{"formula": "tetragonal HfO3Sr", "xc": "DFT (PBEsol)", "V/N [A^3/atom]": 13.4}
{"formula": "Ge5SSe2Te2", "sg": "Cm", "xc": "DFT (PBEsol)", "V/N [A^3/atom]": 23.4}
{"formula": "SnZnSe2", "sg": "R3m", "xc": "DFT-LDA", "V/N [A^3/atom]": 25.4}
{"formula": "AlCNbTi", "sg": "P-3m1", "xc": "DFT (PBEsol)", "V/N [A^3/atom]": 14.0}
{"formula": "AlGaO3", "sg": "R3c", "xc": "DFT (PBE)", "V/N [A^3/atom]": 9.5}
{"formula": "AlGa7As4Sb4", "sg": "Pm", "xc": "DFT (r2SCAN)", "V/N [A^3/atom]": 25.8}
{"formula": "CuPt-ordered AsGa2P", "sg": "R3m", "xc": "MACE-MPA-0 (machine-learned potential)", "V/N [A^3/atom]": 22.2}
{"formula": "Cr2MoO9", "sg": "Cmmm", "xc": "DFT (PBE)", "V/N [A^3/atom]": 13.7}
{"formula": "HfSb4SrZn4", "sg": "P2/m", "xc": "MACE-MPA-0 (machine-learned potential)", "remark": "doubtful: it relaxed to a cell whose proportions differ from the given one's by over 8%", "V/N [A^3/atom]": 24.5}
{"formula": "GaP", "sg": "R-3m", "xc": "DFT (r2SCAN)", "V/N [A^3/atom]": 20.6, "experimental value": "GaP (F-43m): volume 20.24 Å³/atom (diffraction)"}
{"formula": "CN2Ti3", "sg": "C2/m", "xc": "SevenNet-l3i5 (machine-learned potential)", "V/N [A^3/atom]": 9.8}
{"formula": "BaCaO6Ti2", "sg": "P4mm", "xc": "DFT (PBEsol)", "V/N [A^3/atom]": 12.1}
{"formula": "Lu3Sc5Te", "sg": "P-62m", "xc": "DFT (PBE)", "V/N [A^3/atom]": 26.0}
{"formula": "Si6V2Zr", "sg": "C222", "xc": "DFT (r2SCAN)", "V/N [A^3/atom]": 13.9}
{"formula": "Br2PtSb2Zr", "sg": "Pm", "xc": "rVV10", "V/N [A^3/atom]": 27.2}
{"formula": "GeSi4Sn", "sg": "C222_1", "xc": "DFT-LDA", "remark": "doubtful: it relaxed to a cell whose proportions differ from the given one's by over 8%", "V/N [A^3/atom]": 22.2}
{"formula": "AlAs4B3In4Sb4", "sg": "Imm2", "xc": "PET-OMat-S (machine-learned potential)", "V/N [A^3/atom]": 25.1}
{"formula": "Cd3SSe2", "sg": "Cmc2_1", "xc": "DFT-LDA", "V/N [A^3/atom]": 26.3}
{"formula": "Ge3Sn", "sg": "I-42d", "xc": "MACE-MPA-0 (machine-learned potential)", "V/N [A^3/atom]": 21.6}
{"formula": "Mo3N4Ti", "sg": "P6_3/mmc", "xc": "MACE-MPA-0 (machine-learned potential)", "V/N [A^3/atom]": 10.0}
{"formula": "GeO4Sn", "sg": "P2", "xc": "MACE-MPA-0 (machine-learned potential)", "V/N [A^3/atom]": 16.3}
{"formula": "Ag3LiS2", "sg": "Ibam", "xc": "DFT (PBEsol)", "V/N [A^3/atom]": 20.7}
{"formula": "HfZrO4", "sg": "Cmmm", "xc": "DFT (PBEsol)", "V/N [A^3/atom]": 12.5}
{"formula": "FePdB2", "sg": "Pmn21", "xc": "MACE-MPA-0 (machine-learned potential)", "V/N [A^3/atom]": 9.2}